First-principles data

lutetium pyrosilicate in C2/m, no. 12 / PBEsol / volume per atom: 13 Å3/atom [measured: volume 12.51 Å³/atom (293 K, diffraction)]
AgIn2SbTe2 in I-4m2, no. 119 / PET-OMat-S (machine-learned potential) / volume per atom: 36 Å3/atom
BaSrGa6In2 in P4mm, no. 99 / PBEsol / volume per atom: 23 Å3/atom
Cs4Na4Tl4Bi3Sb in R3m, no. 160 / PBEsol / volume per atom: 39 Å3/atom
LiPbTeF in P4/nmm / PBEsol / volume per atom: 21 Å3/atom
PtPdNi2Si2 in P4mm, no. 99 / vdW-DF-C09 / volume per atom: 13 Å3/atom
LaH2Cl in R-3m, no. 166 / PET-OMat-S+D3(BJ) (machine-learned potential) / volume per atom: 17 Å3/atom
WAu5Pd2 in Fmmm, no. 69 / PBEsol / volume per atom: 16 Å3/atom
W2VSe6 in Cm / r2SCAN+D3(BJ) / volume per atom: 20 Å3/atom
Rb2Cu2ZrS4 in C2/m, no. 12 / HSE06 / volume per atom: 22 Å3/atom
LiMoOsAl in F-43m / PBEsol / volume per atom: 14 Å3/atom
Ti4NiAl7 in Immm, no. 71 / r2SCAN / volume per atom: 15 Å3/atom
ScCo2Mg in Cmcm, no. 63 / HSE06 / volume per atom: 14 Å3/atom
Ta5Nb in R-3m / PBEsol / volume per atom: 18 Å3/atom
K2Pd3Te4 in Fmmm, no. 69 / r2SCAN / volume per atom: 31 Å3/atom
BaSrMg5Ag5 in Pmmm / WC / volume per atom: 24 Å3/atom
NbW6Mo5 in Immm, no. 71 / r2SCAN / volume per atom: 16 Å3/atom
HfTe in P-6m2, no. 187 / r2SCAN+rVV10+SOC / volume per atom: 23 Å3/atom
RhCu5 in R32, no. 155 / r2SCAN / volume per atom: 12 Å3/atom
Sr2InGa3O8 in R-3m, no. 166 / PBEsol / volume per atom: 13 Å3/atom
Nb2MoSi2 in P4/mbm, no. 127 / r2SCAN / volume per atom: 15 Å3/atom
La2PtSe in R-3m, no. 166 / r2SCAN / volume per atom: 29 Å3/atom
Hf4Zr4CN in C2/m, no. 12 / PET-OMAD-S (machine-learned potential) / volume per atom: 18 Å3/atom
Pd8Au3 in C2/m / PBEsol / volume per atom: 15 Å3/atom